Calculated properties

Cu4Sn (space group R-3m, no. 166) | DFT-PBEsol | lattice parameter along the a axis: 2.869 Å | lattice parameter c: 30.17 Å | crystal density: 8.639 g cm⁻³ | average nearest-neighbor distance: 2.545 Å
PrCoC2 (space group Cc, no. 9) | DFT-PBEsol | lattice parameter along the a axis: 5.235 Å | lattice constant b: 5.228 Å | lattice parameter c: 7.294 Å | crystal density: 7.584 g cm⁻³ | average nearest-neighbor distance: 1.827 Å | β (conventional cell): 100.9 °; vs expt.: a = 5.357 Å (neutron diffraction, on the paper's own axes)
In4Ga3P3As4 (space group R3m, no. 160), under an applied pressure of 4.5 GPa | DFT-r2SCAN | lattice parameter along the a axis: 4.040 Å | lattice parameter c: 69.67 Å | crystal density: 5.368 g cm⁻³ | average nearest-neighbor distance: 2.434 Å
Pd2B (space group I4/mcm, no. 140) | DFT-PBEsol | lattice parameter along the a axis: 5.361 Å | lattice parameter c: 4.824 Å | crystal density: 10.72 g cm⁻³ | average nearest-neighbor distance: 2.316 Å; vs expt.: Pd2B (orthorhombic, Pnnm): density 9.93 g/cm³ (theoretical density)
GaAlB2As4 (space group Amm2, no. 38) | DFT-HSE06 | lattice parameter along the a axis: 3.649 Å | lattice constant b: 7.296 Å | lattice parameter c: 10.78 Å | crystal density: 4.836 g cm⁻³ | average nearest-neighbor distance: 2.213 Å
InAlPSb (space group P3m1) | DFT-r2SCAN | lattice parameter along the a axis: 4.262 Å | lattice parameter c: 6.993 Å | crystal density: 4.446 g cm⁻³ | average nearest-neighbor distance: 2.496 Å
Na2SiMoN4 (space group I-4, no. 82), (001) biaxial strain, ε = +3% | DFT-HSE06 | lattice parameter along the a axis: 5.324 Å | lattice parameter c: 7.830 Å | crystal density: 3.383 g cm⁻³ | average nearest-neighbor distance: 1.960 Å | minimum first-shell distance around Mo: 1.839 Å | maximum distance from Mo to its first-shell neighbors: 1.839 Å
C8H6Se2 (space group P21/c) | r²SCAN+D3(BJ) | lattice parameter along the a axis: 9.357 Å | lattice constant b: 5.730 Å | lattice parameter c: 7.843 Å | crystal density: 2.244 g cm⁻³ | average nearest-neighbor distance: 1.215 Å | β (conventional cell): 113.7 °
SrLiAs (space group P63/mmc, no. 194) | DFT-PBEsol | lattice parameter along the a axis: 4.464 Å | lattice parameter c: 8.040 Å | crystal density: 4.057 g cm⁻³ | average nearest-neighbor distance: 2.808 Å
BaMgCu (space group P4/nmm, no. 129), (001) biaxial strain, ε = -1% | DFT-r2SCAN | lattice parameter along the a axis: 4.311 Å | lattice parameter c: 9.735 Å | crystal density: 4.134 g cm⁻³ | average nearest-neighbor distance: 2.938 Å | minimum first-shell distance around Mg: 2.722 Å | maximum distance from Mg to its first-shell neighbors: 3.048 Å
Xe (space group Im-3m) | HSE06+D3 | lattice parameter along the a axis: 5.267 Å | crystal density: 2.984 g cm⁻³ | average nearest-neighbor distance: 4.561 Å | minimum first-shell distance around Xe: 4.561 Å | maximum distance from Xe to its first-shell neighbors: 4.561 Å; vs expt.: Xe (fcc, Fm-3m): density 3.78 g/cm³ (4 K)
downeyite (selenium(IV) oxide) | r²SCAN+D3(BJ) | lattice parameter along the a axis: 8.288 Å | lattice parameter c: 5.068 Å | crystal density: 4.234 g cm⁻³ | average nearest-neighbor distance: 1.695 Å | minimum first-shell distance around O: 1.639 Å | maximum distance from O to its first-shell neighbors: 1.807 Å; vs expt.: a = 8.35, c = 5.05 Å (tetragonal), density 4.161 g/cm³ (downeyite, X-ray)
Ti3Co5 (space group P4/mmm, no. 123) | DFT-r2SCAN | lattice parameter along the a axis: 2.985 Å | lattice parameter c: 11.48 Å | crystal density: 7.114 g cm⁻³ | average nearest-neighbor distance: 2.537 Å
S (sulphur) (space group Pnnm, no. 58) | r²SCAN+D3(BJ) | lattice parameter along the a axis: 4.628 Å | lattice constant b: 9.111 Å | lattice parameter c: 14.53 Å | crystal density: 2.085 g cm⁻³ | average nearest-neighbor distance: 2.049 Å | minimum first-shell distance around S: 2.048 Å; vs expt.: a = 4.725, b = 9.104, c = 14.532 Å (diffraction, on the paper's own axes), density 2.036 g/cm³ (S12 (orthorhombic))
C16H11ClO (space group P1) | r²SCAN+D3(BJ) | lattice parameter along the a axis: 3.826 Å | lattice constant b: 6.416 Å | lattice parameter c: 12.08 Å | crystal density: 1.472 g cm⁻³ | average nearest-neighbor distance: 1.168 Å | minimum first-shell distance around O: 1.226 Å; vs expt.: a = 3.865, b = 6.523, c = 12.17 Å (single crystal, 100 K, single-crystal X-ray diffraction, on the paper's own axes)
ZnSnSSe (space group P63mc) | r²SCAN+rVV10 | lattice parameter along the a axis: 3.926 Å | lattice parameter c: 15.67 Å | crystal density: 4.686 g cm⁻³ | average nearest-neighbor distance: 2.489 Å | minimum first-shell distance around Sn: 2.618 Å | maximum distance from Sn to its first-shell neighbors: 2.794 Å
TaV5Rh2 (space group P-4m2, no. 115), (001) biaxial strain, ε = +2% | DFT-r2SCAN | lattice parameter along the a axis: 4.903 Å | lattice parameter c: 4.817 Å | crystal density: 9.197 g cm⁻³ | average nearest-neighbor distance: 2.485 Å | minimum first-shell distance around Rh: 2.680 Å | maximum distance from Rh to its first-shell neighbors: 2.739 Å
La2P (space group I4/mmm), -2.25% biaxial strain in the (001) plane | DFT-r2SCAN | lattice parameter along the a axis: 4.293 Å | lattice parameter c: 17.28 Å | crystal density: 6.440 g cm⁻³ | average nearest-neighbor distance: 3.101 Å | minimum first-shell distance around La: 3.035 Å | maximum distance from La to its first-shell neighbors: 3.192 Å
ZrTiIr (space group Imma, no. 74), (001) biaxial strain, ε = +1% | DFT-r2SCAN | lattice parameter along the a axis: 5.433 Å | lattice constant b: 5.569 Å | lattice parameter c: 7.024 Å | crystal density: 10.36 g cm⁻³ | average nearest-neighbor distance: 2.723 Å | minimum first-shell distance around Ir: 2.620 Å
C20H18 (space group C2, no. 5), (001) biaxial strain, ε = +2.4% | HSE06+D3 | lattice parameter along the a axis: 12.25 Å | lattice constant b: 4.677 Å | lattice parameter c: 13.01 Å | crystal density: 1.240 g cm⁻³ | average nearest-neighbor distance: 1.116 Å | minimum first-shell distance around C: 1.083 Å; vs expt.: C20H18 (C2): a = 12.057, b = 4.742, c = 13.08 Å (single crystal, 130 K, single-crystal X-ray diffraction, on the paper's own axes)
TiSn3S4Te4 (space group C2), -1.5% biaxial strain in the (100) plane | DFT-r2SCAN | lattice parameter along the a axis: 13.06 Å | lattice constant b: 7.683 Å | lattice parameter c: 7.605 Å | crystal density: 5.221 g cm⁻³ | average nearest-neighbor distance: 2.624 Å | minimum first-shell distance around S: 2.396 Å
In2Ga5PSb6 (space group R3m), at 1.5 GPa | DFT-r2SCAN | lattice parameter along the a axis: 4.317 Å | lattice parameter c: 74.40 Å | crystal density: 5.559 g cm⁻³ | average nearest-neighbor distance: 2.608 Å | minimum first-shell distance around Sb: 2.625 Å | maximum distance from Sb to its first-shell neighbors: 2.794 Å
C6H12N3OP (space group R3m, no. 160), under an applied pressure of 8 GPa | HSE06+D3 | lattice parameter along the a axis: 8.452 Å | lattice parameter c: 6.956 Å | crystal density: 2.005 g cm⁻³ | average nearest-neighbor distance: 1.167 Å | minimum first-shell distance around C: 1.082 Å | maximum distance from C to its first-shell neighbors: 1.090 Å; vs expt.: C6H12N3OP (R3m) at ambient pressure: a = 9.28, c = 7.301 Å (diffraction)
CH8N4O4Te (space group P-1, no. 2), (100) biaxial strain, ε = -1% | r²SCAN+D3(BJ) | lattice parameter along the a axis: 6.932 Å | lattice constant b: 6.931 Å | lattice parameter c: 7.720 Å | crystal density: 2.708 g cm⁻³ | average nearest-neighbor distance: 1.239 Å | minimum first-shell distance around N: 1.010 Å